Calculated properties

Ba2TiSnO6 in P4/mmm, no. 123, uniaxial [110] strain of +3%; r2SCAN; energy relative to the unstrained cell: 9.456 meV/atom; uniaxial stress, positive in tension: 7.700 GPa
VFeP2S6 in C2, no. 5, at a pressure of 3 GPa; rVV10; net moment: 0.10 μB per atom
Sc2GaAlO6 in R3, no. 146, constrained to the In2GaAlO6 lattice; LDA; computed smallest direct gap: 3.825 eV
CdZn2SnSe2Te2 in Cmm2, no. 35; SevenNet-0+D3(BJ) (machine-learned potential) (remark: doubtful: it relaxed to a cell whose proportions differ from the given one's by over 8%); lowest optical phonon at the zone centre (negative if imaginary): 25.45 cm⁻¹
CaZrIr6Si4 in P6/mmm, no. 191, at a pressure of 3 GPa; PBE; volume: 16.0 Å³ per atom
AlNbO4 in I41/a; MACE-MPA-0 (machine-learned potential); volume: 10.1 Å³ per atom
ordered Sn0.3Ge0.4Si0.3 in Cm, no. 8, +3% biaxial strain parallel to (11-20); r2SCAN; lattice constant a: 7.408 Å; lattice constant b: 4.085 Å; lattice constant c: 17.68 Å; density: 4.581 g/cm³; mean distance to the nearest neighbour: 2.522 Å; shortest distance from Sn to its first shell of neighbours: 2.609 Å
Ta3CN2 in Amm2, no. 38; revPBE (remark: doubtful: the average over energy may be far from the value at the Fermi level itself, and can even change the other way); density of states within about 0.2 eV of the Fermi level: 0.221 states/eV per atom
Ca2Ru2N3F3 in Fmm2, on the lattice of Sr2Ru2N3F3; AM05; density of states within about 0.2 eV of the Fermi level: 0.189 states/eV per atom
tetragonal SrSnO3, uniaxial [001] strain of +2.25%; PBEsol; volume: 13.4 Å³ per atom [expt.: unstrained SrSnO3 (Pnma): volume = 13.07 Å³/atom (diffraction)]
cubic perovskite CsCaCl3 in Pm-3m, no. 221, -1.5% biaxial strain parallel to (110); r²SCAN+rVV10 (remark: without LO-TO splitting); top optical phonon: 313 cm⁻¹
ordered Cd0.5Hg0.5S in P-4m2, no. 115, uniaxial [110] strain of -2%; Stillinger-Weber (force field); energy relative to the unstrained cell: 2.138 meV/atom; uniaxial stress, positive in tension: -1.356 GPa
CuGaF2Cl2 in P4mm, no. 99; PBE+D3(BJ) (remark: doubtful); lattice constant c: 8.022 Å; mean distance from the Ga site to its 4 nearest neighbours: 1.926 Å
YCo6Ge6 in P6/mmm, no. 191, constrained to the ScCo6Ge6 lattice; PBE; computed band gap: 0.00 eV
HfNbSn2S8 in Cm, no. 8, +0.5% biaxial strain parallel to (100); PBE+D3(BJ); density of states within about 0.4 eV of the Fermi level: 0.217 states/eV per atom; energy relative to the unstrained cell: 0.380 meV/atom; mean in-plane stress, positive in tension: 0.687 GPa
CoPd in P3m1, no. 156, uniaxial [0001] strain of +2.4%; PET-OMat-S (machine-learned potential); energy relative to the unstrained cell: 5.466 meV/atom; uniaxial stress, positive in tension: 5.424 GPa
TiWO5 in Pmn21, no. 31, uniaxial [010] strain of +2%; PBEsol; computed band gap: 1.35 eV
HgNiCl4, two-dimensional crystal; PBEsol+U; net moment: 0.33 μB per atom
Cd2AsBr in P-6m2, no. 187; r2SCAN; density: 6.195 g/cm³; mean distance to the nearest neighbour: 2.864 Å; lattice constant a: 4.103 Å; lattice constant c: 6.982 Å; mean distance from the Br site to its 6 nearest neighbours: 3.128 Å
NaAu2 in Fd-3m, no. 227, at a pressure of 5 GPa; PET-MAD-S 1.6 (machine-learned potential); volume: 19.2 Å³ per atom [expt.: NaAu2 (Fd-3m) at ambient pressure: volume = 20.16 Å³/atom (diffraction)]
Fe3PtNi4 in R-3m, no. 166, +2.25% biaxial strain parallel to (0001); AM05; density of states within about 0.2 eV of the Fermi level: 1.063 states/eV per atom; spin polarisation near the Fermi level: -69.96 %; largest spin moment on one atom: 2.630 μB
TaSnS4, two-dimensional crystal, biaxial in-plane strain ε = +1.2%; LDA; computed band gap: 0.00 eV
Ti2WNiSi4 in Pm, no. 6, -2.4% biaxial strain parallel to (001); PBE; density of states within about 0.2 eV of the Fermi level: 0.404 states/eV per atom
Nb3V3As2 in R32, no. 155, +1.6% [11-20] uniaxial strain, lateral dimensions fixed; PBE; mean distance to the nearest neighbour: 2.549 Å; shortest distance from As to its first shell of neighbours: 2.726 Å; longest distance from As to its first shell of neighbours: 2.830 Å
SrCaMoWO8 in I-4, no. 82, +3% biaxial strain parallel to (001); PBE; energy relative to the unstrained cell: 8.708 meV/atom; mean in-plane stress, positive in tension: 3.155 GPa
ZrSiO4 in C2, no. 5; PBE; mean electron mass: 0.67 electron masses
MgAg2In in Fm-3m, on the lattice of MgAg2Cd; PET-OMat-S (machine-learned potential); lowest optical phonon at the zone centre (negative if imaginary): 83.01 cm⁻¹
ordered Ga0.5Al0.5As in P3m1, no. 156; PBE0@PBE; computed band gap: 2.07 eV
orthorhombic perovskite CaCrO3; PBE+U; volume: 10.9 Å³ per atom
hexagonal close-packed Zr, +3% biaxial strain parallel to (10-10), zero out-of-plane strain; PW91+SOC (remark: doubtful); mean Fermi velocity: 2.786 10⁵ m/s
MgTe2 in P63/mmc, no. 194; PBEsol+D3(BJ); density of states within about 0.2 eV of the Fermi level: 0.180 states/eV per atom
Ni4HCl in P2/m; PET-OMat-S (machine-learned potential); volume: 12.1 Å³ per atom